Calculated properties

[hybrid DFT (HSE06)] BaCeCl5 [C2/c]: maximum absolute local magnetic moment on Ce (atomic-sphere integration) = 0.98 Bohr magnetons
[hybrid DFT (HSE06)] Ag2NiI4 [Fmm2]: maximum absolute local magnetic moment on Ni (atomic-sphere integration) = 1.60 Bohr magnetons
[hybrid DFT (HSE06)] NaCu2SnF8 [Cmmm]: maximum absolute local magnetic moment on Cu (atomic-sphere integration) = 0.43 Bohr magnetons
[hybrid DFT (HSE06)] V3O(PO4)3 [P2_1/m]: maximum absolute local magnetic moment on V (atomic-sphere integration) = 1.54 Bohr magnetons
[hybrid DFT (HSE06)] BiNi2BP2O10 [P2_1/m]: maximum absolute local magnetic moment on Ni (atomic-sphere integration) = 1.74 Bohr magnetons
[hybrid DFT (HSE06)] Cs3K3MnBr8 [R-3m]: maximum absolute local magnetic moment on Mn (atomic-sphere integration) = 4.61 Bohr magnetons
[hybrid DFT (HSE06)] Mg2In3TiS8 [R-3m]: maximum absolute local magnetic moment on Ti (atomic-sphere integration) = 0.82 Bohr magnetons
[hybrid DFT (HSE06)] CrW2O6 [P3]: maximum absolute local magnetic moment on Cr (atomic-sphere integration) = 2.55 Bohr magnetons, maximum absolute local magnetic moment on W (atomic-sphere integration) = 0.91 Bohr magnetons
[hybrid DFT (HSE06)] MnCr2Ti3(PO4)6 [P1]: maximum absolute local magnetic moment on Mn (atomic-sphere integration) = 4.14 Bohr magnetons, maximum absolute local magnetic moment on Cr (atomic-sphere integration) = 3.28 Bohr magnetons
[hybrid DFT (HSE06)] NiCr(PO4)2 [P2_1/m]: maximum absolute local magnetic moment on Cr (atomic-sphere integration) = 1.75 Bohr magnetons, maximum absolute local magnetic moment on Ni (atomic-sphere integration) = 1.72 Bohr magnetons
[hybrid DFT (HSE06)] C4H12N2O10P2V2 [P2_1/c]: maximum absolute local magnetic moment on V (atomic-sphere integration) = 0.70 Bohr magnetons
[hybrid DFT (HSE06)] RbAg5Cl8 [P-1]: maximum absolute local magnetic moment on Ag (atomic-sphere integration) = 0.28 Bohr magnetons, maximum absolute local magnetic moment on Cl (atomic-sphere integration) = 0.12 Bohr magnetons
[hybrid DFT (HSE06)] CsV3O(PO4)(P2O7)2 [Cm]: maximum absolute local magnetic moment on V (atomic-sphere integration) = 0.81 Bohr magnetons
[hybrid DFT (HSE06)] C10H22Cl2CuN2 [C2]: maximum absolute local magnetic moment on Cu (atomic-sphere integration) = 0.63 Bohr magnetons
[hybrid DFT (HSE06)] Ba2NiTaO6 [Fm-3m]: maximum absolute local magnetic moment on Ni (atomic-sphere integration) = 1.38 Bohr magnetons, maximum absolute local magnetic moment on O (atomic-sphere integration) = 0.10 Bohr magnetons
[hybrid DFT (HSE06)] UTi2O6 [C2/m]: maximum absolute local magnetic moment on U (atomic-sphere integration) = 1.69 Bohr magnetons
[hybrid DFT (HSE06)] KV3F9 [Amm2]: maximum absolute local magnetic moment on V (atomic-sphere integration) = 1.79 Bohr magnetons
[hybrid DFT (HSE06)] Ta3Te4 [C2/m]: maximum absolute local magnetic moment on Ta (atomic-sphere integration) = 0.81 Bohr magnetons
[hybrid DFT (HSE06)] Ba2YCrO6 [Fm-3m]: maximum absolute local magnetic moment on Cr (atomic-sphere integration) = 0.94 Bohr magnetons
[hybrid DFT (HSE06)] Co3V(PO4)4 [Pm]: maximum absolute local magnetic moment on Co (atomic-sphere integration) = 3.11 Bohr magnetons, maximum absolute local magnetic moment on V (atomic-sphere integration) = 0.78 Bohr magnetons, maximum absolute local magnetic moment on O (atomic-sphere integration) = 0.17 Bohr magnetons
[hybrid DFT (HSE06)] LaCeTi2O6 [Pmn2_1]: maximum absolute local magnetic moment on Ce (atomic-sphere integration) = 0.95 Bohr magnetons, maximum absolute local magnetic moment on Ti (atomic-sphere integration) = 0.67 Bohr magnetons
[hybrid DFT (HSE06)] MgV4O10 [P-1]: maximum absolute local magnetic moment on V (atomic-sphere integration) = 0.74 Bohr magnetons
[hybrid DFT (HSE06)] Rb2Ce2DyS6 [C2/m] (remark: 4f moments left out): maximum absolute local magnetic moment on Ce (atomic-sphere integration) = 0.65 Bohr magnetons
[hybrid DFT (HSE06)] Li2CuHfO4 [I-4m2]: maximum absolute local magnetic moment on Cu (atomic-sphere integration) = 0.72 Bohr magnetons
[hybrid DFT (HSE06)] 2H-BaMnO3 [P6_3/mmc]: maximum absolute local magnetic moment on Mn (atomic-sphere integration) = 2.57 Bohr magnetons; vs experiment: ordered moment = 1.31 μB (for Mn, 1.7 K, neutron powder diffraction)
[hybrid DFT (HSE06)] SrFeRhO6 [P312]: maximum absolute local magnetic moment on Fe (atomic-sphere integration) = 2.69 Bohr magnetons, maximum absolute local magnetic moment on Rh (atomic-sphere integration) = 0.96 Bohr magnetons, maximum absolute local magnetic moment on O (atomic-sphere integration) = 0.11 Bohr magnetons
[hybrid DFT (HSE06)] Ra2Cu3O4Cl2 [I4/mmm]: maximum absolute local magnetic moment on Cu (atomic-sphere integration) = 0.72 Bohr magnetons
[hybrid DFT (HSE06)] Hg3MnS2F6 [P-3m1]: maximum absolute local magnetic moment on Mn (atomic-sphere integration) = 2.54 Bohr magnetons
[hybrid DFT (HSE06)] LiNiPdO4 [Imma]: maximum absolute local magnetic moment on Ni (atomic-sphere integration) = 0.90 Bohr magnetons
[hybrid DFT (HSE06)] Ti2TaO6 [C2/m]: maximum absolute local magnetic moment on Ti (atomic-sphere integration) = 0.33 Bohr magnetons
[hybrid DFT (HSE06)] AcNbVO6 [C2]: maximum absolute local magnetic moment on V (atomic-sphere integration) = 0.79 Bohr magnetons
[hybrid DFT (HSE06)] NaYbS2 [R-3m]: maximum absolute local magnetic moment on Yb (atomic-sphere integration) = 0.97 Bohr magnetons